Simulation summary

| crystal | space group | system | method | remark | result | expt. |
|---|---|---|---|---|---|---|
| VNi12Sb3 | P4/mmm | Al substituting for Ni (site 5 of 5), 8.33% Al | DFT-PBEsol | - | density of states within about 0.4 eV of the Fermi level 0.788 states/eV per atom | - |
| monoclinic SiC | Cm | - | WC | - | calculated band gap 0.00 eV | SiC (4H, P63mc): band gap = 3.25 eV (298 K) |
| CoS2O6F2 | P-3 | - | HISS | - | calculated band gap 6.47 eV | - |
| GdScO3 | Pnma | - | DFT-HSE06 | - | volume 12.5 Å³ per atom | volume = 12.47 Å³/atom (diffraction) |
| orthorhombic beryllium zinc selenide BeZnSe₂ | Pmc2₁ | neutral antisite Zn on the Be sublattice, supercell size: 32 atoms, reference: pure elements | PET-MAD-S 1.6+D3(BJ) (machine-learned potential) | - | formation energy 0.20 eV | - |
| monoclinic Cr-Fe-Ni compound CrFe₅Ni₆ | C2/m | neutral antisite Cr on the Fe sublattice (next to 1 Cr, 3 Fe and 8 Ni), supercell size: 24 atoms, reference: pure elements | DFT-PBEsol | doubtful | formation energy 0.37 eV | - |
| trigonal Sn₃Br₂I₄ | P3̄m1 | In-on-Sn substitution (next to 3 Br and 3 I), on 1 of 12 sublattice sites | DFT (LDA) | doubtful: the moment doesn't fit the electron count, so bands are partly filled on this k-mesh | net spin moment of the cell 0.552 μB; largest spin moment on one atom 0.175 μB | - |
| (101) tetragonal manganese iron fluoride MnFe₂F₈ surface | I4̄2m | 8.7 Å thick film | BEEF-vdW | not the ground state | density of states within about 0.2 eV of the Fermi level 0.397 states/eV per atom; spin polarisation near the Fermi level -12.65 %; largest spin moment on one atom 4.544 μB | - |
| tetragonal magnesium beryllium lead arsenide MgBePb₂As₄ | I4̄ | - | PET-MAD-S 1.6 (machine-learned potential) | - | shear modulus (Hill average) 25.92 GPa; Young's modulus (Hill average) 66.82 GPa; elastic constant C11 73.28 GPa; elastic constant C12 41.93 GPa; elastic constant C13 41.31 GPa; elastic constant C33 79.60 GPa | - |
| hexagonal vanadium gallium carbide V₂GaC | P6₃/mmc | - | r2SCAN+SOC | - | density of states within about 0.4 eV of the Fermi level 0.562 states/eV per atom | - |
| monoclinic La-Co-Ni compound La₃Co₂Ni₄ | C2/m | - | PET-OMat-S (machine-learned potential) | - | bulk modulus 86 GPa | - |
| (100) orthorhombic barium aluminum germanide Ba₃Al₂Ge₂ surface | Immm | 6.5 Å thick film | DFT-PBEsol | - | density of states within about 0.2 eV of the Fermi level 0.620 states/eV per atom | - |
| (112̄0) hexagonal Sr-Pt-Zn compound SrPtZn surface | P6₃/mmc | 8.7 Å thick film | DFT-r2SCAN | - | surface energy 0.92 J/m² | - |
| (101̄0) hexagonal Ba-Au compound BaAu₅ surface | P6/mmm | 16.0 Å thick film | r2SCAN+rVV10 | - | work function 4.53 eV | - |
| hexagonal hafnium zinc indium carbide Hf₄ZnInC₂ | P6̄m2 | - | DFT-HSE06 | doubtful: it includes the strain energy of another functional's geometry | formation energy -0.71 eV per atom | - |
| (101̄0) hexagonal zirconium germanide Zr₂Ge surface | P6̄2m | 12.8 Å thick film | DFT-PBEsol | - | work function 3.72 eV | - |
| NbRu3Ni2Al4 | Amm2 | neutral Al vacancy (next to 6 Al, 2 Ni and 6 Ru), 40-atom cell | HSEsol | - | density of states within about 0.4 eV of the Fermi level 0.297 states/eV per atom | - |
| (112̄0) rhombohedral Hg₂Zn₃Se₂Te₃ surface | R3m | 6.5 Å thick film | DFT-HSE06 | - | calculated band gap 1.89 eV | - |
| tetragonal SbH₄Br | P4/nmm | - | DSH | - | calculated band gap 5.33 eV | - |
| monoclinic Ga₃NPAs | Cm | S-on-As substitution (site 1 of 2), on 1 of 6 sublattice sites | DFT-HSE06 | doubtful: it includes the strain energy of another functional's geometry | substitution energy -0.05 eV | - |
| (112̄0) trigonal radium cadmium phosphide RaCd₂P₂ surface | P3̄m1 | 8.8 Å thick film | DFT-r2SCAN | - | surface energy 0.61 J/m² | - |
| tetragonal magnesium cadmium zinc selenide Mg₃Cd₃Zn₂Se₈ | P4̄ | neutral Cd vacancy defect (site 2 of 2), 32 atoms/cell | DFT (LDA) | doubtful: the moment doesn't fit the electron count, so bands are partly filled on this k-mesh | net spin moment of the cell 1.179 μB; largest spin moment on one atom 0.283 μB | - |
| hexagonal Mg-Ir-Al compound Mg₂IrAl₃ | P6₃/mmc | - | DFT (LDA) | - | density of states within about 0.4 eV of the Fermi level 0.395 states/eV per atom | - |
| (110) orthorhombic tin germanide SnGe₂ surface | Imma | hydrogen-terminated film, 8.0 Å thick | DFT-HSE06 | - | electron affinity 3.14 eV | - |